First-principles data

Q: What does DFT-HSE06 give for trigonal YF3 (space group P-3c1, No. 165)?
A: The theoretical min. direct gap is 10.09 eV.

Q: What does DFT-HSE06 give for NdCoH6 (space group R-3m) (remark: 4f levels left out)?
A: The theoretical min. direct gap is 3.44 eV.

Task: estimate the DFT-HSE06 result for NaZnAs (space group P4/nmm).
Answer: theoretical min. direct gap 1.15 eV, theoretical density 4.41 g/cm3 and formation energy ΔEcp relative to the most competing phases -93 meV/atom

Task: estimate the DFT-HSE06 result for hexagonal Ba3Ir(CN)3 (space group P63/m, No. 176).
Answer: theoretical min. direct gap 1.72 eV and theoretical energy gap including spin-orbit interaction 1.15 eV

Q: What does DFT-HSE06 give for chalcopyrite ZnSnAs2 (space group I-42d)?
A: The theoretical min. direct gap is 0.76 eV and the theoretical energy gap including spin-orbit interaction is 0.64 eV.
Experiment gives it a band gap of 0.7 eV and a band gap of 0.7 eV (polycrystal, thermal gap from Arrhenius slope of high-temperature conductivity).

Task: estimate the DFT-HSE06 result for tetragonal Cu2MgZrSe4 (space group I-42m, No. 121).
Answer: theoretical min. direct gap 2.12 eV and theoretical energy gap including spin-orbit interaction 2.09 eV

Q: What does HSE06+D3 give for hexagonal MoS2 (space group P63/mmc, No. 194)?
A: The theoretical min. direct gap is 2.27 eV, the theoretical energy gap including spin-orbit interaction is 1.22 eV, the theoretical density is 5.33 g/cm3 and the formation energy ΔEcp relative to the most competing phases is -258 meV/atom.
Experiment gives it a density of 5 g/cm³ (C7 type, single crystal, X-ray density).

Task: estimate the DFT-HSE06 result for orthorhombic Na3VO4 (space group Pmn21, No. 31).
Answer: theoretical min. direct gap 5.83 eV

Q: What does DFT-HSE06 give for Ca2PtO4 (space group Cmmm)?
A: The theoretical min. direct gap is 3.43 eV and the theoretical energy gap including spin-orbit interaction is 3.15 eV.

Task: estimate the DFT-HSE06 result for tetragonal Ca2HgN2 (space group I4/mmm, No. 139).
Answer: theoretical min. direct gap 1.71 eV

Q: What does HSE06+D3 give for tetragonal CuIn2PSe2 (space group I-4m2, No. 119)?
A: The theoretical min. direct gap is 0.96 eV, the theoretical energy gap including spin-orbit interaction is 0.90 eV, the theoretical density is 5.54 g/cm3 and the formation energy ΔEcp relative to the most competing phases is 3 meV/atom.

Q: What does DFT-HSE06 give for trigonal AlAsO4 (space group P3121, No. 152)?
A: The theoretical min. direct gap is 6.34 eV and the theoretical energy gap including spin-orbit interaction is 6.28 eV.

Task: estimate the DFT-HSE06 result for MgCd4O5 (space group I4/m).
Answer: theoretical min. direct gap 2.59 eV

Q: What does HSE06+D3 give for TlInS2-III (space group P63/mmc, No. 194)?
A: The theoretical min. direct gap is 1.99 eV, the theoretical energy gap including spin-orbit interaction is 0.63 eV, the theoretical density is 6.93 g/cm3 and the formation energy ΔEcp relative to the most competing phases is -28 meV/atom.
In experiments on TlInS2 (monoclinic layered, C2/c), the smallest direct gap is 2.28 eV (300 K, optical measurements) and the band gap is 2.23 eV (300 K, optical measurements).

Q: What does DFT-HSE06 give for Tl3GeF7 (space group P4/mbm)?
A: The theoretical min. direct gap is 4.67 eV and the theoretical energy gap including spin-orbit interaction is 4.44 eV.

Q: What does DFT-HSE06 give for monoclinic YCu2ScTe4 (space group P2/m, No. 10)?
A: The theoretical min. direct gap is 1.15 eV.

Task: estimate the DFT-HSE06 result for pyrochlore Lu2Ti2O7 (space group Fd-3m).
Answer: theoretical min. direct gap 4.39 eV and theoretical energy gap including spin-orbit interaction 4.34 eV

Q: What does r²SCAN+U give for monoclinic Li4Mn3Ti5O16 (space group Cm, No. 8)?
A: The theoretical min. direct gap is 0.59 eV.

Q: What does DFT-HSE06 give for MgZrN2 (space group I41/amd)?
A: The theoretical min. direct gap is 1.59 eV and the theoretical energy gap including spin-orbit interaction is 1.57 eV.

Q: What does DFT-HSE06 give for monoclinic As4Te5Se (space group Cm, No. 8)?
A: The theoretical min. direct gap is 0.56 eV.

Q: What does DFT-HSE06 give for SrIn2O4 (space group P6322)?
A: The theoretical min. direct gap is 2.40 eV and the theoretical energy gap including spin-orbit interaction is 2.39 eV.
Experiment gives SrIn2O4 (tunnel structure, Pnma) a band gap of 3.6 eV.

Task: estimate the DFT-HSE06 result for anhydrous carnotite (KUVO6).
Answer: theoretical min. direct gap 3.88 eV

Q: What does DFT-HSE06 give for rock salt CdS (space group Fm-3m, No. 225)?
A: The theoretical min. direct gap is 2.77 eV, the theoretical energy gap including spin-orbit interaction is 1.23 eV, the theoretical density is 5.92 g/cm3 and the formation energy ΔEcp relative to the most competing phases is 136 meV/atom.
Measurements on CdS (P63mc) find a band gap of 2.4 eV (bulk) and a band gap of 2.4 eV (295 K). Measurements on CdS (greenockite, hexagonal, P63mc) find a density of 4.82 g/cm³.

Task: estimate the DFT-HSE06 result for trigonal InSiS3 (space group P-31m, No. 162).
Answer: theoretical min. direct gap 2.86 eV and theoretical energy gap including spin-orbit interaction 2.01 eV